{"formula": "tetragonal Ag2MgSnTe4", "sg": "I-42m, no. 121", "case": "temperature: 300", "xc": "r2SCAN meta-GGA", "lattice thermal conductivity along c at 300 K by the Boltzmann equation in r2SCAN [W/(m K)]": 1.04}
{"formula": "KSnSb", "sg": "P63mc", "case": "temperature: 300", "xc": "r2SCAN+rVV10", "lattice thermal conductivity along c at 300 K by the Boltzmann equation in r2SCAN [W/(m K)]": 1.65}
{"formula": "orthorhombic Be2GeO4", "sg": "Pnma, no. 62", "case": "temperature: 300", "xc": "r2SCAN meta-GGA", "lattice thermal conductivity along c at 300 K by the Boltzmann equation in r2SCAN [W/(m K)]": 35.04, "rise in the lattice thermal conductivity in r2SCAN at 300 K with one isotope of each element [%]": 8.7}
{"formula": "thortveitite (Sc2Si2O7)", "sg": "C2/m", "case": "temperature: 300", "xc": "r2SCAN meta-GGA", "lattice thermal conductivity along c at 300 K by the Boltzmann equation in r2SCAN [W/(m K)]": 10.61, "experiment": "thermal conductivity 9.3 W/(m K) (polycrystal, 295 K, steady-state thermoreflectance)"}
{"formula": "orthorhombic BrScSe", "sg": "Pmmn, no. 59", "case": "temperature: 300", "xc": "r2SCAN+rVV10", "lattice thermal conductivity along c at 300 K by the Boltzmann equation in r2SCAN [W/(m K)]": 0.72}
{"formula": "beta-Y2Si2O7", "sg": "C2/m", "case": "temperature: 300", "xc": "r2SCAN meta-GGA", "lattice thermal conductivity along c at 300 K by the Boltzmann equation in r2SCAN [W/(m K)]": 8.38, "ratio of the lattice thermal conductivity to the linear expansion at 300 K in r2SCAN [MW/m]": 4.92, "experiment": "thermal conductivity 6.5 W/(m K) (polycrystal, 295 K, TDTR on single grains)"}
{"formula": "β-cristobalite-type GeO2", "sg": "I-42d", "case": "temperature: 300", "xc": "r2SCAN meta-GGA", "lattice thermal conductivity along c at 300 K by the Boltzmann equation in r2SCAN [W/(m K)]": 7.99, "experiment": "GeO2 (P42/mnm): thermal conductivity 52.9 W/(m K) (film, 1100 nm, along c, 300 K, time-domain thermoreflectance)"}
{"formula": "trigonal O2SScY", "sg": "P3m1, no. 156", "case": "temperature: 300, grain: 20", "xc": "r2SCAN meta-GGA", "lattice thermal conductivity along c at 300 K by the Boltzmann equation in r2SCAN [W/(m K)]": 7.05}
{"formula": "orthorhombic GeRaSr", "sg": "Pnma, no. 62", "case": "temperature: 300", "xc": "r2SCAN meta-GGA", "lattice thermal conductivity along c at 300 K by the Boltzmann equation in r2SCAN [W/(m K)]": 0.93}
{"formula": "tetragonal Al2MgP4Si", "sg": "I-4, no. 82", "case": "temperature: 300", "xc": "r2SCAN+rVV10", "lattice thermal conductivity along c at 300 K by the Boltzmann equation in r2SCAN [W/(m K)]": 38.94}
{"formula": "tetragonal AuCu2TaTe4", "sg": "P-42m, no. 111", "case": "temperature: 300", "xc": "r2SCAN meta-GGA", "lattice thermal conductivity along c at 300 K by the Boltzmann equation in r2SCAN [W/(m K)]": 2.62}
{"formula": "Cu3In8GaSe14", "sg": "P1", "case": "temperature: 300", "xc": "r2SCAN meta-GGA", "lattice thermal conductivity along c at 300 K by the Boltzmann equation in r2SCAN [W/(m K)]": 0.81}